DFT results

With r2SCAN, we obtain for ZrSrNSF (space group #38) a V/N of 18.5 Å³/atom. Calculations on the (001) surface of Mn2B5 (space group C2/m) (no spin) with PBEsol yield a surface energy per unit area of 2.82 J/m2. Calculations on Pd2Au2MoTe5 (space group P312) with r2SCAN+rVV10 yield a ρ of 9.31 g/cm3, an energy relative to competing phases of 123 meV atom⁻¹, an energy of cohesion of 3.65 eV atom⁻¹ and a DOS(EF) of 0.43 per eV per atom. With HSE06, we obtain for BaPoO3 (space group R3c) a theoretical Eg (direct) of 2.94 eV. Calculations on Ni8Fe4Th (space group #139) with r2SCAN yield an enthalpy of formation of -0.18 eV atom⁻¹. With r2SCAN+U, we obtain for MnSi2B2O8 (space group #150) a V/N of 10.1 Å³/atom. With r2SCAN, we obtain for Co2Ni4Si3 (space group Pnma) (remark: the magnetic order is undecided) a magnetic moment per atom of 0.08 μ_B/atom. With r2SCAN+U, we obtain for VFeMnO5 (space group #36) a V/N of 13.1 Å³/atom. Calculations on Mo2Fe2NiMgO8 (space group #12) with r2SCAN+U yield a shear modulus μ of 69 GPa and an elastic modulus (E) of 184 GPa. With r2SCAN, we obtain for CaBaGe (space group #194) an enthalpy of formation of -0.60 eV atom⁻¹. Calculations on KFe2Ge3O11H3 (space group #176) with r2SCAN+U yield a shear modulus μ of 66 GPa and an elastic modulus (E) of 169 GPa. Calculations on RuBa3O5 (space group #62) with r2SCAN yield an enthalpy of formation of -2.32 eV atom⁻¹. Calculations on CsAg2Fe3F12 (space group P1) with r2SCAN yield a ρ of 4.23 g/cm3, an energy relative to competing phases of 33 meV atom⁻¹ and an energy of cohesion of 4.07 eV atom⁻¹. Calculations on Ni3AlSn (space group Pnma) with r2SCAN yield an enthalpy of formation of -0.33 eV atom⁻¹. Calculations on PdRh3Fe8 (space group #139) with r2SCAN yield a ρ of 9.21 g/cm3, an energy relative to competing phases of 32 meV atom⁻¹, an energy of cohesion of 4.96 eV atom⁻¹ and a DOS(EF) of 0.56 per eV per atom. With r2SCAN+U, we obtain for PdCoMgO3 (space group #11) a ρ of 6.48 g/cm3, an energy relative to competing phases of 89 meV atom⁻¹ and a DOS(EF) of 0.07 per eV per atom. Calculations on CrTiHfC (space group #99) with r2SCAN yield a bulk modulus of 155 GPa. With r2SCAN, we obtain for Pt4Ge (space group #127) an enthalpy of formation of -0.23 eV atom⁻¹. With r2SCAN+rVV10, we obtain for TaC2O6 (space group P1) a theoretical Eg (direct) of 2.53 eV. Calculations on Ni2CoTiSb4 (space group #1) with a learned potential, on a structure that the potential relaxed and DFT didn't yield a V_MLIP (MLIP-relaxed geometry, not DFT-relaxed) of 18.58 Å³/atom, a MLFF formation energy E_form of the MLFF-optimised structure without DFT re-optimisation of -0.125 eV atom⁻¹ and a MLIP energy above competing phases (MLIP-relaxed structure, no DFT relaxation) of 312 meV atom⁻¹. With r2SCAN, we obtain for WMgO3 (space group #2) a V/N of 10.7 Å³/atom. Calculations on FeBiO4 (space group #109) with r2SCAN+U yield a shear modulus μ of 75 GPa and an elastic modulus (E) of 197 GPa. With HSE06, we obtain for SnO (space group #31) a theoretical band-gap energy of 2.08 eV. Measurements on SnO (P4/nmm) find a band gap of 0.7 eV. Calculations on CrScMnLi2O5 (space group #9) with r2SCAN yield a maximum atomic magnetic moment μ_max of 3.72 μ_B, a μ_0M_s of 0.35 T and an energy change from FM to the most stable non-FM ordering of -173 meV per magnetic atom. Calculations on the (210) surface of Ba2Sr2MnFeTaWO12 (space group P-4) with r2SCAN yield a surface energy per unit area of 1.13 J/m2. With HSE06, we obtain for SnMgSb2 (space group #122) a theoretical band-gap energy of 1.02 eV. With r2SCAN, we obtain for a (001)-oriented Nb2TaNaN4 surface (space group #51) a surface energy per unit area of 1.70 J/m2. Calculations on TcTa2K3O8F (space group #123) with HSE06 yield a theoretical band-gap energy of 0.00 eV. Calculations on Ga2Mg2PN5 (space group #4) with r2SCAN+rVV10 yield an enthalpy of formation of -0.97 eV atom⁻¹. With r2SCAN, we obtain for a (114)-oriented PtPdMn surface (space group #139) a surface energy per unit area of 1.75 J/m2. Calculations on GaVNb2 (space group #131) with r2SCAN yield a maximum atomic magnetic moment μ_max of 1.59 μ_B, a μ_0M_s of 0.00 T, an unsigned degree of spin polarisation at EF of 0.00 % and an energy change from FM to the most stable non-FM ordering of -43 meV per magnetic atom. With r2SCAN+rVV10, we obtain for Ti2Nb7WSe16 (space group P-6m2) a ρ of 6.79 g/cm3, an energy relative to competing phases of 11 meV atom⁻¹, an energy of cohesion of 5.28 eV atom⁻¹ and a DOS(EF) of 0.23 per eV per atom.